With r2SCAN+rVV10, we obtain for Rb2PtCl4 (rubidium tetrachloroplatinate) in P4/mmm, No. 123 a mass per unit volume of 3.87 g/cm^3, an energy above the lowest-energy combination of other phases of 28 meV per atom and a crystal binding energy relative to isolated atoms of 3.49 eV/atom. With DFT (PBE), we obtain for ZnIn2Se4 in I-4 a ΔH_f of -0.60 eV/atom. Calculations on PtHg4 in Im-3m with DFT (PBE) yield a volume of 25.8 Å³ per atom. Measurements on it find a volume of 23.67 Å³/atom (diffraction). Calculations on GdRuPO in P4/nmm, No. 129 with DFT (r2SCAN) yield a ΔH_f of -2.20 eV/atom. With r2SCAN+U, we obtain for Li5CrCl8 in Cmmm, No. 65 a mass per unit volume of 2.31 g/cm^3 and an energy above the lowest-energy combination of other phases of -4 meV per atom. With r2SCAN+rVV10, at 300 K with vibrations, we obtain for RbOH in Cmc21 a vibrationally corrected r²SCAN volume at 300 K of 15.96 Å³ per atom. Calculations on CsYbBr3 in Pnma with r2SCAN+rVV10 yield a calculated direct gap E_g^dir of 0.95 eV. Calculations on LiOH (lithium hydroxide) in Ama2, No. 40 with hybrid DFT (HSE06) yield a calculated direct gap E_g^dir of 6.61 eV. With DFT (r2SCAN), we obtain for LiMn(SO4)F in P-1, No. 2 a volume of 11.8 Å³ per atom. Calculations on half-Heusler HfIrSb in F-43m, No. 216 with DFT (r2SCAN) yield a mass per unit volume of 13.13 g/cm^3, an energy above the lowest-energy combination of other phases of -276 meV per atom and a crystal binding energy relative to isolated atoms of 6.40 eV/atom. With hybrid DFT (HSE06), we obtain for NaPbF3 in R3c, No. 161 a calculated E_g of 5.73 eV. With RPBE, we obtain for In2Sn7 in R-3m, No. 166 (compare: mixture) a V_RPBE of 29.12 Å³ per atom and a RPBE enthalpy of formation ΔH_f at 0 K of 0.074 eV/atom. With r2SCAN+U, we obtain for LiCoPO4 (lithium cobalt phosphate) in Pna21, No. 33 a ΔH_f of -2.28 eV/atom. Calculations on Mn3SbN (manganese antimony nitride) in P-4m2, No. 115 with DFT (r2SCAN) yield a volume of 14.9 Å³ per atom. Calculations on TaCo2B4 in Immm, No. 71 with DFT (r2SCAN) yield a modulus of rigidity of 213 GPa and a tensile modulus of 521 GPa. With DFT (r2SCAN), we obtain for Co2IBr3 in P2221, No. 17 a volume of 32.3 Å³ per atom. With r2SCAN with independent particles and G0W0's gap, we obtain for LuMgScSe4 in Imma, No. 74 (gap: G0W0, wavelength: 450, thickness: 500) a spread of the absorption onset energy E_onset between polarisations of 0.22 eV, an absorption coefficient at 450 nm of 0.00 per μm, a theoretical maximum solar cell efficiency for a film 500 nm thick of 1.9 %, a high-frequency dielectric constant ε_∞ in the independent-particle approximation of 5.50 and an Abbe's number of 14.6. Calculations on NaLi2As in Pnma with r2SCAN+rVV10 yield a volume of 18.9 Å³ per atom. Calculations on CsSb2 in C2/m, No. 12 with r2SCAN+rVV10 yield a total magnetic moment per atom of 0.00 μB per atom. With DFT (r2SCAN), we obtain for BaAgSb in P-6m2, No. 187 a ΔH_f of -0.90 eV/atom. Calculations on Hg2Ni3F15 in P1, No. 1 with r2SCAN+U yield a volume of 12.4 Å³ per atom. With PBEsol+DMFT at 600 K with a fixed double counting, paramagnetic, we obtain for Fe6Rh2N in P4mm, No. 99 (double counting: fixed, kelvin: 600) a calculated paramagnetic-phase band gap from dynamical mean-field theory of 0.0 eV, a DMFT long-time local moment along one axis in the paramagnetic state, maximum over sites of 2.5 Bohr magnetons and a largest DMFT instantaneous on-site magnetic moment (z component) of 2.76 Bohr magnetons. Calculations on InNbF6 in R-3, No. 148 with r2SCAN+U yield a mass per unit volume of 3.53 g/cm^3 and an energy above the lowest-energy combination of other phases of -33 meV per atom. With DFT (r2SCAN), we obtain for NaSe in P-6m2 a mass per unit volume of 3.26 g/cm^3, an energy above the lowest-energy combination of other phases of 25 meV per atom and a crystal binding energy relative to isolated atoms of 2.77 eV/atom. As measured, NaSe (Li2O2 type, P63/mmc) has a density of 3.35 g/cm³. Calculations on TmCo2ScO6 in Pmc21, No. 26 with DFT (PBE) yield a mass per unit volume of 7.23 g/cm^3 and an energy above the lowest-energy combination of other phases of 47 meV per atom. Calculations on MgMn3Te4 in Fdd2, No. 43 with r2SCAN+rVV10 yield a total magnetic moment per atom of 0.00 μB per atom. Calculations on CuV3Se5 in P1, No. 1 with r2SCAN+rVV10 yield a total magnetic moment per atom of 0.67 μB per atom. With DFT (r2SCAN), we obtain for HfRe2 in P63/mmc, No. 194 a modulus of rigidity of 79 GPa and a tensile modulus of 216 GPa. With r2SCANh, we obtain for CdHfO3 in I4/mcm a volume of 12.7 Å³ per atom. Calculations on NaScS2 in R-3m, No. 166 with derived from diffusion Monte Carlo on cohesion (with LDA's fixed nodes, against r2SCAN+rVV10) yield a downward DMC correction to the cohesive energy of 0.25 eV/atom. Calculations on Ca2Mn3Fe in C2, No. 5 with DFT (r2SCAN) yield a mass per unit volume of 3.99 g/cm^3, an energy above the lowest-energy combination of other phases of 190 meV per atom, a crystal binding energy relative to isolated atoms of 2.90 eV/atom and a DOS(E_F) of 0.71 per eV per atom. With PBE force theorem, Monte Carlo, we obtain for NbCo4Pt5 in Pmmm, No. 47 (transition: Curie) a T_C (magnetic force theorem) of 769 K.